Computed values

Within GGA-PBE, Cd1 Mg2 O4 Zn1 in P3m1 (ordering with P3m1 symmetry, 10% of pairs unlike) is found to have a volume of 13.4 Å³ per atom. Within MACE-MPA-0 (machine-learned potential), Li2 Nb1 O6 Ta1 in C2 is found to have a volume of 12.6 Å³ per atom. Within r2SCAN+D4, LiF in Fm-3m (-0.8% uniaxial strain along [001]) is found to have a volume of 7.8 Å³ per atom. In experiments on unstrained LiF (Fm-3m), the volume is 8.17 Å³/atom (diffraction). Tl2Ni2Si2O7 in Ama2 was studied in PBE+U, where its volume equals 14.7 Å³ per atom. As1 Co1 P1 in Pbca was studied in GGA-PBE, where its volume equals 14.3 Å³ per atom. FeNiB2 in Pmn21 (+0.75% uniaxial strain along [100]) was studied in GGA-PBE, where its volume equals 7.9 Å³ per atom. Within EAM (force field), Co1 Fe1 Ni1 Pd1 in Pmmm is found to have a volume of 12.3 Å³ per atom. Within PET-OMat-S (machine-learned potential), Ca2 Mo1 O6 Ti1 in P4/mmm is found to have a volume of 12.4 Å³ per atom. W2MoTe6 in P3m1 was studied in rVV10, where its volume equals 26.7 Å³ per atom. C1 O4 Sn1 in P-3m1 (under 2 GPa pressure) was studied in GGA-PBE, where its volume equals 17.7 Å³ per atom. In5 P3 Sb2 in Cm was studied in MACE-MPA-0 (machine-learned potential), where its volume equals 30.0 Å³ per atom. Within MACE-MPA-0 (machine-learned potential), Ge5 Sn1 in P3m1 (under 1.5 GPa pressure) is found to have a volume of 24.7 Å³ per atom. Within LDA, h-ScN is found to have a volume of 12.9 Å³ per atom. In experiments on ScN (Fm-3m), the volume is 11.39 Å³/atom (diffraction). Within PBE+D3(BJ)-ATM, rock-salt TiN in Fm-3m (+0.75% isotropic strain within the (001) plane) is found to have a volume of 9.5 Å³ per atom. As measured, unstrained TiN (Fm-3m) has a volume of 9.49 Å³/atom (diffraction). Within LDA, AgLaNb2O7 in I-4m2 (at 2.5 GPa) is found to have a volume of 13.7 Å³ per atom. In experiments on AgLaNb2O7 (I41/acd) at ambient pressure, the volume is 14.63 Å³/atom (diffraction). Within PET-OMAD-S (machine-learned potential), Sc4Ga3BN8 in Pm is found to have a volume of 12.0 Å³ per atom. Ca1 Cd1 Ge1 P2 in P63mc (uniaxial [11-20] strain of -2%) was studied in SevenNet-l3i5 (machine-learned potential), where its volume equals 23.7 Å³ per atom. Within r²SCAN, Cu3 O12 Ti4 in Im-3 is found to have a volume of 10.3 Å³ per atom. Cd1 Mn1 S1 Se1 in P3m1 (FM) was studied in GGA-PBE, where its volume equals 26.0 Å³ per atom. CsCl-type RuSi in Pm-3m was studied in PET-OMat-S (machine-learned potential), where its volume equals 12.7 Å³ per atom. Ge1 Ru2 Si1 in P21 (uniaxial [010] strain of +1.6%) was studied in MACE-MPA-0 (machine-learned potential), where its volume equals 14.0 Å³ per atom. rock-salt RbH in Fm-3m (-1% biaxial strain in the (001) plane) was studied in MACE-MPA-0 (machine-learned potential), where its volume equals 26.5 Å³ per atom. When unstrained RbH (Fm-3m) is measured, the volume is 27.35 Å³/atom (298 K, diffraction). Within r2SCAN+D3(BJ), O3 Sb2 in Fd-3m is found to have a volume of 16.9 Å³ per atom. Experimentally, it has a volume of 17.10 Å³/atom (diffraction). Pr2NiC4 in Ibam was studied in GGA-PBE, where its volume equals 14.8 Å³ per atom.